First-principles data

Formula; Space group; System; Method; Result; experiment
NaBeSb; P4/nmm; -; DFT (r2SCAN); average volume per atom 21.3 Å³ per atom; NaBeSb (P63/mmc): volume = 23.10 Å³/atom (diffraction)
TiWN3; P4/nmm; -; DFT (r2SCAN); magnetization M 0.00 μ_B/atom; -
MgSO3·5H2O; P1; -; r2SCAN+rVV10; computed E_gap 5.33 eV; -
RbK5Si6B18; Cm; -; DFT (r2SCAN); magnetization M 0.00 μ_B/atom; -
TiMoFeRu3GaGe; P4/nmm; -; DFT (r2SCAN); "crystallographic density D_x 9.86 g/cm³; energy above the convex hull of competing phases 143 meV atom⁻¹; energy of cohesion 5.42 eV/atom; D(E_F) 0.23 per eV per atom"; -
YNbF6; Imm2; -; DFT (r2SCAN); "crystallographic density D_x 4.17 g/cm³; energy above the convex hull of competing phases 97 meV atom⁻¹; energy of cohesion 5.68 eV/atom"; -
(010) As2Te3 surface; P21/c; -; r2SCAN+rVV10; surface energy per unit area 0.20 J/m²; -
Zn2Ga2Al2As4SeS; P3m1; light: 638, lifetime: 1, gap: HSE06, bands: semilocal; AMSET (on r2SCAN's bands); "electron drift mobility in the PV cell 1090.6 cm² V⁻¹ s⁻¹; hole mobility (μ_h) of the cell's absorber 134.3 cm² V⁻¹ s⁻¹"; -